compound	symmetry	case	method	computed band-gap energy [eV]	lab value
AlIn₂BN₄	I4̄, #82	under uniaxial strain of -1% in the [110] direction	HSE06	2.59	-
ZnPt₂Ba₂	R3̄m, #166	-	HSEsol	0.00	-
TiO2-II	Pbcn	+1.2% uniaxial strain along [010]	rev-vdW-DF2	2.60	TiO2 (Pbcn): band gap 3.18 eV (powder, nanostructure, valence-loss EELS and UV-VIS diffuse reflectance)
ScGaAl2N4	Pm	-	DD-RSH-CAM	4.79	-
ordered Zr₀.₂₅Ti₀.₇₅Se₂	Cm, #8	-	HSE06	0.85	-
KLaCs2I6	R3	-	GW (G0W0 from r2SCAN)	5.91	-
W₄ZrSc	F4̄3m, #216	biaxially strained by -2.25% in the (111) plane	r²SCAN	0.00	-
Ti3GeTe8	P2	-	r2SCAN+SOC	0.00	-